First-principles data

| Crystal | Symmetry | System | expt. | Theory | Remark | Volume [Å³ per atom] |
|---|---|---|---|---|---|---|
| AgEuSeF | #129 | - | volume = 19.89 Å³/atom (293 K, diffraction) | DFT-HSE06 | - | 20.3 |
| AgLuRb₂Cl₆ | #225 | - | - | DFT-PBEsol | - | 28.3 |
| Al₂Ga₃N₄P | #160 | +1% biaxial strain in the (10-10) plane | - | DFT-r2SCAN | - | 12.7 |
| BiAl₂SbO₈ | #65 | - | - | r2SCAN+rVV10 | - | 10.6 |
| Rh₄Zr₄Zn₃Mg | #107 | -2.4% uniaxial strain along [001] | - | PET-OMat-S (machine-learned potential) | - | 17.0 |
| FrAgS | Cmcm | - | - | DFT-PBEsol | - | 37.1 |
| Y₄GeO₈ | #12 | - | - | DFT-r2SCAN | - | 14.0 |
| CdZn₂Fe₉ | #65 | - | - | PET-OMat-S (machine-learned potential) | - | 11.5 |
| Nb₂Ta₂GeSi | #99 | - | - | DFT-r2SCAN | - | 16.7 |
| Zr₃LuN₄ | #221 | - | - | LAK | - | 12.6 |
| ZnKAs | #187 | - | ZnKAs (P63/mmc): volume = 26.43 Å³/atom (diffraction) | vdW-DF3-opt2 | - | 25.9 |
| ZnSiAs2 | R3m | +2% biaxial strain in the (11-20) plane | - | DFT-HSE06 | - | 22.6 |
| Pd₂TiZr₃ | #38 | - | - | EAM (force field) | doubtful: it relaxed to a cell whose proportions differ from the given one's by over 8% | 19.9 |
| AgCuGa2O4 | P-6m2 | at 3 GPa | - | r2SCAN-L | - | 11.4 |
| GaNi₃La₂ | #187 | - | - | DFT-PBEsol | - | 19.5 |
| ZrSnO4 | Cmmm | 1 + 1 superlattice | - | DFT-PBEsol | - | 12.5 |
| Ga₂In₂S₅Se | #5 | - | - | DFT-PBEsol | - | 20.5 |
| TaK₃S₄ | #215 | - | TaK3S4 (Pnma): volume = 29.71 Å³/atom (293 K, diffraction) | PET-MAD-S 1.6 (machine-learned potential) | - | 58.3 |
| C₇Si₉ | #160 | - | - | PET-OMAD-S (machine-learned potential) | - | 11.2 |
| CdI2-type ZrTe₂ | - | +1% uniaxial strain along [11-20] | - | r2SCAN+D3(BJ) | - | 30.9 |
| Cd₄MgTe₅ | #160 | +0.75% uniaxial strain along [1-100] | - | DFT-r2SCAN | - | 35.0 |
| Cu₂V | #71 | - | - | DFT-r2SCAN | - | 12.0 |
| Ag₂Cu₃Ni | #164 | -1% uniaxial strain along [0001] | - | r2SCAN+SOC | - | 13.3 |
| Ti₂LiC | #8 | - | - | PET-OMat-S (machine-learned potential) | - | 15.3 |